Simulation summary

tetragonal InLiO2, biaxial ε_∥ = -1.5%, (001) plane by HSE06@PBE → calculated band gap 3.3 eV [experiment: unstrained InLiO2 (tetragonal, I41/amd): band gap 4.0 eV (powder, UV-vis diffuse reflectance)]